DFT results

Formula  Space group  System  Theory  Mean atomic volume [Å^3/atom]  experiment
tetragonal Pd₄Nb₅As₄  I4/m, No. 87  -  r²SCAN  16  volume 15.89 Å³/atom (diffraction)
tetragonal BiBe₂Cu₄Mn₃  P4/nmm, No. 129  -  r2SCAN+rVV10  14  -
Ta13Re3PdSe2  I4mm  no spin  r2SCAN+rVV10  17  -
rhombohedral BiB₃O₃S₃  R3, No. 146  -  HSE06+D3  17  -
trigonal Mg₂BaP₂  P3̄m1, No. 164  -  HSE06  25  -
Cs4BiCl  I41/amd  -  r2SCAN+rVV10  55  -
monoclinic Ag₂CsF₇  C2/c, No. 15  -  r²SCAN  18  -
MoTeS  P21/m  -  r2SCAN+D4  23  -
NaAgO  I4/mmm  -  PBE  18  volume 17.43 Å³/atom (diffraction)
hexagonal Pb₃IF₅  P6̄m2, No. 187  -  PBE  22  -
triclinic InNiF₆  P1̄, No. 2  -  r2SCAN+U  12  -
h-RuZrAs  -  -  r²SCAN  16  -
VWPt2  I-4m2  no spin  r²SCAN  15  -
tetragonal InNa₅O₄  P4̄m2, No. 115  -  r²SCAN  15  -
PbOs2O6  Amm2  -  r²SCAN  13  -
monoclinic SnPbCs  C2, No. 5  -  r²SCAN  47  -